Simulation summary

Crystal & Space group & System & experimental value & Functional & Remark & Result \\
\hline
AlGa$_2$InO$_6$ & Cm, monoclinic & -1% uniaxial strain along [100] & - & DFT (PBE) & - & hole effective mass (harmonic mean over directions) 2.977 mₑ; strain energy 0.540 meV atom⁻¹; tension-positive uniaxial stress -1.334 GPa \\
CaNb$_5$O$_{16}$V & Amm2, orthorhombic & - & - & DFT (r2SCAN) & - & net magnetic moment μ 0.00 μB/atom \\
Al$_2$B$_4$N$_5$P & Cm, monoclinic & - & - & r²SCAN+rVV10 & - & E$_f$ -0.86 eV/atom \\
SrAgSF & P4/nmm & -3.6% uniaxial strain along [001] & - & DFT (PBEsol) & doubtful & mean clamped-ion dielectric constant 5.379; directionally averaged long-wavelength refractive index 2.319 \\
Ga$_2$InO$_6$Sc & R3, rhombohedral & -3.6% uniaxial strain along [1-100], other dimensions held & - & MACE-MPA-0 (machine-learned potential) & - & strain energy 14.34 meV atom⁻¹; tension-positive uniaxial stress -11.65 GPa \\
α-quartz O$_2$Si & - & - & formation enthalpy = -910.7 kJ/mol (c II, 298.15 K, crystalline form stable below 848 K) & DFT (r2SCAN) & - & E$_f$ -3.06 eV/atom \\
Mo$_2$SSe$_2$Te & P3m1, trigonal & -1.6% biaxial strain in the (0001) plane & - & PBE+D3(BJ) & - & lattice strain perpendicular to the (0001) planes 0.668 % \\
Ge$_2$Pb$_5$Si$_5$ & P3m1, trigonal & at 2 GPa & - & DFT-LDA & - & relative volume change -3.504 % \\
LuNbO$_4$ & Cmmm, orthorhombic & - & - & DFT (PBE) & - & hole effective mass (harmonic mean over directions) 3.129 mₑ \\
LiIn3 & Pm-3m & - & - & PBEsol+D3(BJ) & without LO-TO splitting & highest Γ-point phonon frequency 255 1/cm \\
Ba$_2$Ge$_2$Se$_3$Te$_3$ & Cm, monoclinic & - & - & DFT (PBE) & - & E$_f$ -0.76 eV/atom \\
AsGaInP & P3m1, trigonal & -2.4% biaxial strain in the (0001) plane & - & DFT (PBEsol) & without LO-TO splitting & highest Γ-point phonon frequency 325 1/cm \\
HfN$_3$NbTi & P-3m1, trigonal & +3% uniaxial strain along [0001] & - & DFT (r2SCAN) & - & mean density of states in a window of roughly ±0.4 eV centred on E$_F$ 0.393 states/eV per atom; strain energy 8.537 meV atom⁻¹; tension-positive uniaxial stress 8.768 GPa \\
AlAs$_5$In$_5$Sb & Pm, monoclinic & - & - & PBE0 & - & calculated direct gap E$_g$,dir 1.192 eV \\
Zn4S3Se & P3m1 & -2% biaxial strain in the (0001) plane & - & DFT (PBE) & - & lattice strain perpendicular to the (0001) planes 1.204 % \\
BaHf$_2$O$_6$Sr & Imm2, orthorhombic & +3.38% shear strain between [100] and [010] & - & DFT (r2SCAN) & - & electron effective mass m* 0.56 mₑ \\
InMg$_2$Sr & P4/mmm, tetragonal & - & - & DFT (PBEsol) & without LO-TO splitting & highest Γ-point phonon frequency 216 1/cm \\
B$_2$SiV$_5$ & I4/mcm, tetragonal & - & volume = 11.38 Å³/atom (diffraction) & DFT (r2SCAN) & - & volume 11.1 A^3/atom \\
FeMn$_2$Te$_3$ & R-3c, rhombohedral & at 8 GPa & - & revPBE & - & net magnetic moment μ 0.70 μB/atom \\
BaSrTi2O6 & Pm & +2.4% biaxial strain in the (100) plane & - & TPSS & - & hole effective mass (harmonic mean over directions) 1.211 mₑ \\
CuN$_2$RbSc & P-4m2, tetragonal & +1% uniaxial strain along [100] & - & DFT (PBEsol) & doubtful & strain energy 0.272 meV atom⁻¹; tension-positive uniaxial stress 0.614 GPa \\
GeMn$_3$ & Pm-3n, cubic & +2% uniaxial strain along [001], other dimensions held & unstrained GeMn3 (D0_22, I4/mmm): saturation moment per atom = 0.23 μB (298 K, composition Mn3.4Ge) & DFT (PBEsol) & - & net magnetic moment μ 0.62 μB/atom \\
AgF$_6$VZn & P-31c, trigonal & - & - & PBE+U & - & E$_f$ -2.51 eV/atom \\
LaO$_4$Ta & P2/c, monoclinic & +2.25% shear strain between [001] and [010] & - & PET-OMat-S (machine-learned potential) & - & strain energy 1.395 meV atom⁻¹; shearing stress (τ) 1.423 GPa \\